Calculated properties

## Ti5N4 in #87
GFN1-xTB (tight binding) results
mean atomic volume: 10.2 Å3/atom

## Na3ClI2 in #44
PBEsol results
mean atomic volume: 38.3 Å3/atom

## Si3O4 in #55
PBEsol results
mean atomic volume: 10.0 Å3/atom

## Pt4WTi5 in #123
PBEsol results
mean atomic volume: 15.4 Å3/atom

## ZrMgSe2 in #194
r2SCANh results
mean atomic volume: 20.1 Å3/atom

## RhNiMnTa in #119, +0.75% uniaxial strain parallel to [001]
PBEsol results
mean atomic volume: 13.2 Å3/atom

## CH4N2S in #14, P = 4 GPa
r2SCAN+D4 results
mean atomic volume: 9.7 Å3/atom
measured: CH4N2S (P21/c) at ambient pressure: volume = 11.88 Å³/atom (diffraction)

## TiMoCN in R3m
PBEsol results
mean atomic volume: 9.8 Å3/atom

## TiPdHg2 in P4/mmm
PET-OMat-S (machine-learned potential) results
remark: not the ground state
mean atomic volume: 18.8 Å3/atom

## CdPb2S2Se in #44
HSE06 results
mean atomic volume: 25.5 Å3/atom

## Al4Pt2Ti in #166
PBEsol results
mean atomic volume: 15.6 Å3/atom

## Y6SiGe5 in C2
SevenNet-l3i5 (machine-learned potential) results
mean atomic volume: 22.8 Å3/atom